{"formula": "ScAlN2", "sg": "R-3m", "xc": "DFT-LDA", "mean atomic volume [A^3/atom]": 9.5}
{"formula": "Sr2ZnN2", "sg": "No. 139", "case": "biaxially strained by +2.25% in the (001) plane", "xc": "PET-MAD-S 1.6 (machine-learned potential)", "mean atomic volume [A^3/atom]": 19.6, "experimental value": "unstrained Sr2ZnN2 (I4/mmm): volume = 19.24 Å³/atom (diffraction)"}
{"formula": "Mg4Rh3Au", "sg": "Im-3m", "xc": "PET-OMAD-S (machine-learned potential)", "mean atomic volume [A^3/atom]": 15.1}
{"formula": "δ-AuSn", "sg": "P63/mmc", "xc": "GGA-PBEsol", "mean atomic volume [A^3/atom]": 22.5, "experimental value": "volume = 22.35 Å³/atom (diffraction)"}
{"formula": "ordered Mg0.5Zn0.5O", "sg": "No. 156", "case": "biaxially strained by +0.75% in the (0001) plane", "xc": "DFT-LDA", "mean atomic volume [A^3/atom]": 11.7}
{"formula": "NbAu7", "sg": "No. 229", "xc": "PET-OMAD-S (machine-learned potential)", "mean atomic volume [A^3/atom]": 17.1}
{"formula": "Sr2CaNBi", "sg": "No. 123", "xc": "DFT-LDA", "mean atomic volume [A^3/atom]": 25.2}
{"formula": "α-Pt2Si", "xc": "GGA-PBEsol", "mean atomic volume [A^3/atom]": 15.3, "experimental value": "volume = 15.49 Å³/atom (diffraction)"}
{"formula": "rhombohedral Sb", "sg": "No. 166", "case": "biaxially strained by -2% in the (0001) plane", "xc": "PET-OMAD-S (machine-learned potential)", "mean atomic volume [A^3/atom]": 29.2, "experimental value": "unstrained Sb (R-3m): volume = 29.99 Å³/atom (78 K, diffraction)"}
{"formula": "Rb", "sg": "No. 139", "xc": "rev-vdW-DF2", "mean atomic volume [A^3/atom]": 85.6, "experimental value": "Rb (Im-3m): volume = 88.14 Å³/atom (77 K, diffraction)"}
{"formula": "HgZn2Se2Te", "sg": "No. 156", "xc": "PET-OMAD-S (machine-learned potential)", "mean atomic volume [A^3/atom]": 26.3}
{"formula": "rocksalt BaO", "sg": "No. 225", "case": "at 3 gigapascals", "xc": "PET-OMAD-S (machine-learned potential)", "mean atomic volume [A^3/atom]": 20.1}
{"formula": "hexagonal diamond Si", "xc": "spline MEAM (force field)", "mean atomic volume [A^3/atom]": 20.1, "experimental value": "Si (Fd-3m): volume = 20.02 Å³/atom (diffraction)"}
{"formula": "NiBe", "sg": "No. 221", "xc": "SCAN", "mean atomic volume [A^3/atom]": 8.5}
{"formula": "wurtzite InN", "sg": "P63mc", "xc": "PET-MAD-S 1.6 (machine-learned potential)", "mean atomic volume [A^3/atom]": 15.5, "experimental value": "volume = 15.39 Å³/atom (diffraction)"}
{"formula": "C", "sg": "No. 227", "xc": "PET-MAD-S 1.6 (machine-learned potential)", "mean atomic volume [A^3/atom]": 5.6, "experimental value": "volume = 5.67 Å³/atom (313 K, diffraction)"}
{"formula": "TaWMoAs3", "sg": "No. 156", "xc": "SevenNet-0 (machine-learned potential)", "mean atomic volume [A^3/atom]": 16.8}
{"formula": "wurtzite BeO", "xc": "GGA-PBEsol", "mean atomic volume [A^3/atom]": 6.8, "experimental value": "volume = 6.90 Å³/atom (diffraction)"}
{"formula": "IrRu5", "sg": "No. 187", "xc": "GGA-PBE", "mean atomic volume [A^3/atom]": 13.9}
{"formula": "face-centered cubic Pd", "case": "biaxially strained by -1% in the (001) plane", "xc": "r²SCAN", "mean atomic volume [A^3/atom]": 14.9, "experimental value": "unstrained Pd (Fm-3m): volume = 14.75 Å³/atom (diffraction)"}
{"formula": "cubic BAs", "sg": "F-43m", "xc": "GGA-PBE", "mean atomic volume [A^3/atom]": 14.0, "experimental value": "volume = 13.63 Å³/atom (diffraction)"}
{"formula": "3C-Ag", "case": "biaxially strained by -1.5% in the (001) plane", "xc": "r²SCAN", "remark": "doubtful: the k-mesh, or the interpolation on it, may be too coarse", "mean atomic volume [A^3/atom]": 17.2, "experimental value": "unstrained Ag (Fm-3m): volume = 17.06 Å³/atom (diffraction)"}
{"formula": "fcc Ca", "sg": "Fm-3m", "xc": "GGA-PBEsol", "mean atomic volume [A^3/atom]": 40.6, "experimental value": "volume = 43.93 Å³/atom (298 K, diffraction)"}
{"formula": "CaZn2Sb2", "sg": "P-3m1", "case": "-2% biaxial strain in the (0001) plane", "xc": "r²SCAN", "mean atomic volume [A^3/atom]": 24.8, "experimental value": "unstrained CaZn2Sb2 (P-3m1): volume = 25.50 Å³/atom (diffraction)"}